Task: estimate the HSE06@PBE result for the (11-20) surface of Mg2ZnS3 in P-3m1 (7.3 Å film).
Answer: theoretical direct band gap 2.663 eV

Task: estimate the revPBE result for a (101̄0)-oriented wurtzite GaP surface in P6₃mc (13.3-Å-thick slab).
Answer: theoretical direct band gap 1.565 eV
Experiment gives GaP (P63mc) a band gap of 2.19 eV (nanostructure, film, 10 K, photoluminescence excitation).

Q: What does HSE06@PBE give for the (010) surface of gallium aluminum antimonide (GaAl₂Sb₃) in Imm2 (13.2-Å-thick slab)?
A: The theoretical direct band gap is 1.585 eV.

Task: estimate the DFT (PBEsol) result for a (110)-oriented zinc blende HgSe surface (15.5-Å-thick slab) (remark: doubtful: the gap is so narrow that the bands may be crossed or inverted).
Answer: theoretical direct band gap 0.077 eV
In experiments on bulk HgSe (F-43m), the band gap is 0.0 eV (zero-gap material).

Task: estimate the WC result for the (0001) surface of A-type Y2O3 in P-3m1 (11.8 Å film).
Answer: theoretical direct band gap 4.297 eV
Experimentally, bulk Y2O3 (Ia-3) has a band gap of 5.6 eV (approximate).

Q: What does rVV10 give for the (010) surface of sodium platinum oxide (Na₂PtO₂) in Immm (4.6-Å-thick slab) (remark: doubtful: the gap is so narrow that the bands may be crossed or inverted)?
A: The theoretical direct band gap is 0.121 eV.

Task: estimate the hybrid DFT (HSE06) result for the (11-20) surface of AlBAs2 in R3m (16.4 Å film).
Answer: theoretical direct band gap 1.350 eV

Q: What does DFT (PBEsol) give for a (110)-oriented Cd₂MgO₂S₂Zn surface in Amm2 (8.7-Å-thick slab)?
A: The theoretical direct band gap is 1.169 eV.